compound & space group & system & theory & remark & result & observed \\
\hline
CePtIn2 & Cmcm & - & r²SCAN & - & magnetic moment 0.32 μB per atom & - \\
rubidium bismuth iron oxide (RbBiFe$_{2}$O$_{5}$) & Cmc2$_{1}$ & - & r²SCAN+rVV10, at 0 K, by one route & - & spontaneous polarisation 34.8 μC/cm² & - \\
bismuth nickel oxide (BiNi$_{3}$O$_{6}$) & R3 & - & r²SCAN+U & - & magnetic moment 0.10 μB per atom & - \\
Ba$_{2}$O$_{6}$SbSc & Fm$\bar{3}$m & - & r²SCAN & - & energy given off on taking up CO2 1.32 eV per molecule; mass that the first step takes up as CO2 12.3 % & - \\
CuCo2Se2 & I4/mmm & - & r²SCAN & the magnetic order is undecided & largest atomic moment 2.03 μB; magnetisation 0.00 T; size of the spin polarisation at Fermi level 0.0 %; lead of parallel spins over the best other order -4 meV per magnetic atom & - \\
LiScCrSe3 & P6322 & - & a test of r²SCAN+rVV10's magnetic order (no splitting calculated) & - & mean altermagnetic splitting in HSE06 0.000 eV & - \\
LaMgO$_{6}$ReSr & P2$_{1}$ & - & r²SCAN & the magnetic order is undecided & largest atomic moment 0.86 μB; magnetisation 0.19 T; size of the spin polarisation at Fermi level 100 %; lead of parallel spins over the best other order 2 meV per magnetic atom & - \\
BNa$_{3}$O$_{3}$ & Cmc2$_{1}$ & - & r²SCAN & - & density 2.56 g/cm³; energy above competing phases -71 meV/atom; cohesive energy 4.70 eV/atom & - \\
He2NiO2 & R-3m & - & r²SCAN+rVV10 & - & formation energy -0.55 eV per atom & - \\
intermetallic CoNiBe$_{2}$ & F$\bar{4}$3m & - & r²SCAN & - & volume 9.4 Å³ per atom & - \\
AsS$_{3}$ & P6 & - & HSE06 & - & calculated band gap 1.42 eV & - \\
barium plutonium tantalum oxide (Ba$_{2}$PuTaO$_{6}$) & Fm$\bar{3}$m & - & r²SCAN & - & volume 15.9 Å³ per atom & - \\
manganese tin fluoride (MnSnF$_{8}$) & Cmmm & - & r²SCAN+rVV10 & - & bulk modulus 65 GPa & - \\
Fe$_{2}$P$_{2}$U & I4/mmm & without spin polarization & r²SCAN & - & density 10.34 g/cm³; cohesive energy 4.96 eV/atom; states at Fermi level 0.909 per eV per atom & - \\
intermetallic Hf$_{3}$Mo$_{2}$Ir$_{3}$ & P6$_{3}$/mcm & - & GGA-PBE & - & calculated band gap 0.00 eV & - \\
silver copper oxide (Ag$_{2}$Cu$_{2}$O$_{3}$) & I4$_{1}$/amd & - & r²SCAN & - & largest atomic moment 0.58 μB; magnetisation 0.00 T; lead of parallel spins over the best other order -43 meV per magnetic atom & - \\
ordered BaHf$_{0.5}$Ti$_{0.5}$O$_{3}$ & Amm2 & - & r²SCAN & - & volume 13.9 Å³ per atom & - \\
sodium copper iron oxide (NaCuFe$_{2}$O$_{4}$) & P$\bar{3}$m1 & element: Fe & PBEsol+U+V & - & mean U by linear response 5.88 eV; mean V to the ligands by linear response 0.91 eV; d share of the valence-band top by PBEsol+U+V 77 % & - \\
rubidium europium fluoride (RbEu$_{2}$F$_{5}$) & I4/mcm & - & GGA-PBE & - & volume 19.4 Å³ per atom & - \\
iron titanium niobium oxide (FeTiNbO$_{6}$) & Pna2$_{1}$ & - & r²SCAN+U & - & largest atomic moment 3.93 μB; magnetisation 0.00 T; lead of parallel spins over the best other order -0.8 meV per magnetic atom & - \\
IO$_{2}$PbSb & P4/mmm & - & r²SCAN & - & calculated least direct gap 1.69 eV & IO2PbSb (alloy, I4/mmm): band gap 2.48 eV (UV/Vis diffuse reflectance) \\
Cl$_{2}$H$_{6}$N$_{2}$Ni & C2/m & - & r²SCAN+rVV10 & - & largest atomic moment 1.58 μB; magnetisation 0.00 T; lead of parallel spins over the best other order -6 meV per magnetic atom & - \\
C$_{2}$Cl$_{4}$Na$_{3}$Y$_{3}$ & P$\bar{3}$m1 & - & r²SCAN & - & formation energy -1.58 eV per atom & - \\
SrGeTeO6 & P312 & - & r²SCAN+rVV10 & - & density 5.31 g/cm³; energy above competing phases -54 meV/atom; cohesive energy 4.88 eV/atom & - \\
Ba$_{2}$CrIO$_{3}$ & P4/nmm & - & r²SCAN+rVV10 & - & volume 20.1 Å³ per atom & - \\
strontium gallium osmium oxide (Sr$_{2}$GaOsO$_{6}$) & Cmmm & - & r²SCAN & - & largest atomic moment 1.12 μB; magnetisation 0.00 T & - \\
tetragonal GeS$_{2}$ & I$\bar{4}$2d & - & HSEsol & - & magnetic moment 0.00 μB per atom & - \\
lithium copper manganese selenide (LiCuMnSe$_{2}$) & Fdd2 & - & r²SCAN & - & largest atomic moment 4.18 μB; magnetisation 0.00 T; lead of parallel spins over the best other order -98 meV per magnetic atom & - \\
barium gold sulfide (BaAu$_{2}$S$_{2}$) & I4$_{1}$/amd & - & HSE06 & - & calculated band gap 2.46 eV & optical gap 2.49 eV (at an unstated temperature) \\
strontium calcium hafnium oxide (Sr$_{3}$CaHfO$_{6}$) & R$\bar{3}$c & compare: mixture & RPBE & - & volume in RPBE 16.12 Å³ per atom; formation energy in RPBE -2.822 eV per atom & - \\
KCuZnS2 & I-4m2 & - & r²SCAN & - & formation energy -0.91 eV per atom & - \\
Cl$_{2}$F$_{5}$In$_{2}$Rb & I4/mmm & - & r²SCAN & - & magnetic moment 0.00 μB per atom & - \\